trigonal Ga3Al5N7P (space group P3m1, No. 156), Er atom occupying an Al lattice site (site 2 of 5), 1-in-15 replacement / HSE06 (remark: doubtful) / net spin magnetisation per cell 3.222 Bohr magnetons / maximum local spin moment 2.974 Bohr magnetons
monoclinic ScSb3Se3Te3 (space group Cm, No. 8) / r2SCAN+D3(BJ) / theoretical largest energy gap near the Fermi level 0.491 eV / theoretical E_LUMO − E_HOMO 0.491 eV
tetragonal YSc4 (space group I4/mmm, No. 139), neutral Y-on-Sc antisite defect (next to 12 Sc), 25 atoms/cell / HSE06 / average DOS within approximately ±0.4 eV of the Fermi level 1.430 states/eV per atom
Ge4Si11C (space group Pm), neutral Si vacancy (site 6 of 11), 32-atom cell, from the pure elements / HSE06 (remark: doubtful: it includes the strain energy of another functional's geometry) / defect formation enthalpy ΔHf 1.86 eV
cubic K2HfTaO6 (space group Fm-3m, No. 225), Sr atom occupying a K lattice site, 1-in-8 replacement / r2SCAN / substitution energy -4.97 eV
Au3Sn2Bi2 (space group C2/m), (110) surface, 4.0 Å film / HISS (remark: doubtful: it includes the strain energy of another functional's geometry) / surface energy per unit area 0.43 J/m2
monoclinic Y4CoPd (space group C2/c, No. 15), (001) slab, slab thickness = 7.6 Å / HSE06 / average DOS within approximately ±0.2 eV of the Fermi level 0.694 states/eV per atom
cubic MnRuRhGe (space group F-43m, No. 216) / PET-OMat-S (machine-learned potential) / mean atomic volume 13.8 Å^3/atom
SrMg4Ge3 (space group P4/mmm), K substituting for Sr, 1 in 4 / optB88-vdW / average DOS within approximately ±0.4 eV of the Fermi level 0.164 states/eV per atom
rhombohedral TaSe2 (space group R-3m, No. 166) / r2SCAN+D3(BJ) / mean atomic volume 22.4 Å^3/atom [experimental value: TaSe2 (P63/mmc): volume 21.58 Å³/atom (diffraction)]
Mg4CdHg5S2Se8 (space group Pm) / HSE06 / theoretical band gap 0.98 eV
tetragonal Nb5Mn (space group P4/mmm, No. 123), (110) slab, slab thickness = 9.0 Å / PBEsol / average DOS within approximately ±0.2 eV of the Fermi level 1.117 states/eV per atom
HfFeRhAl, (110)-oriented film, ~9 Å thick, outermost Al replaced by Ga / HSE06 / magnetic moment per atom 0.28 Bohr magnetons per atom
orthorhombic CuBiS2 (space group Fdd2, No. 43), (100) slab, slab thickness = 9.5 Å / PBEsol / mean nearest-neighbor separation 2.351 Å / separation of the film's two opposite outermost atomic planes 8.273 Å / shortest interatomic distance d_min 2.232 Å
Ti2WNi (space group Fm-3m), neutral Ni-on-W antisite, 32-atom cell / HSE06 / average DOS within approximately ±0.4 eV of the Fermi level 0.529 states/eV per atom
tetragonal Sc4Zr5 (space group I4/mmm, No. 139) / r2SCAN / average DOS within approximately ±0.2 eV of the Fermi level 1.302 states/eV per atom
orthorhombic HfNiSi3 (space group Cmmm, No. 65), (100) slab, slab thickness = 7.7 Å / r2SCAN / workfunction 4.57 eV
SrPt2As2 (space group P21/c), (010) surface, 4.5 Å film / HSE06 / workfunction 3.49 eV
tetragonal MgHfZrZn (space group P4mm, No. 99), (110) slab, slab thickness = 6.5 Å / r2SCAN / workfunction 3.67 eV
CrMn2Co (space group P4/mmm), (110) surface, 4.0 Å film / PBEsol (remark: doubtful) / workfunction 4.78 eV
CsTlCu2Cl4 (space group I222), (100) surface, 11.1 Å film / LDA / VBM depth below vacuum 5.42 eV
hexagonal Ba3As2Sb (space group P-62m, No. 189) / HSE06 / theoretical band gap 0.80 eV
TaW2SnS8 (space group Cm), sheet, 1 layer / HSE06+D3(BJ) (remark: doubtful: it includes the strain energy of another functional's geometry) / ΔHf -0.67 eV per atom
Y6IrRhO14 (space group C2) / PBEsol / mean atomic volume 12.7 Å^3/atom
Cs4RhO4 (space group C2/m), (010) surface, 13.2 Å film / r2SCAN+D3(BJ)-ATM / magnetic moment per atom 0.33 Bohr magnetons per atom
CdNiF4 (space group Cmmm) / PBEsol (remark: without LO-TO splitting) / highest optical phonon frequency at Γ 488 cm⁻¹
tetragonal MgInAl (space group I4mm, No. 107) / LDA / average DOS within approximately ±0.4 eV of the Fermi level 0.438 states/eV per atom
tetragonal BaCaIr2N2 (space group P-4m2, No. 115), Sr atom occupying a Ca lattice site, 1-in-4 replacement / rev-vdW-DF2 (remark: doubtful: it includes the strain energy of another functional's geometry) / substitution energy 0.34 eV
GaB4P5 (space group R3m) / HSE06 (remark: doubtful: the average over energy may be far from the value at the Fermi level itself, and can even change the other way) / average DOS within approximately ±0.4 eV of the Fermi level 0.035 states/eV per atom
seligmannite CuPbAsS3, Cl atom occupying a S lattice site (site 3 of 4), 1-in-12 replacement / LDA / net spin magnetisation per cell 1 Bohr magnetons / maximum local spin moment 0.575 Bohr magnetons
monoclinic Ag4TeSeS4 (space group Cm, No. 8) / PBEsol (remark: doubtful: the cell and its end members may not have kept one structure) / Ag4TeSe5–Ag4TeS5 mixing energy (I4/m endmembers as reference) 3.307 meV atom⁻¹
Sc4C3 (space group I-43d), Au substituting for Sc, 1 in 16 / rVV10 / theoretical largest energy gap near the Fermi level 0.357 eV / theoretical E_LUMO − E_HOMO 0.000 eV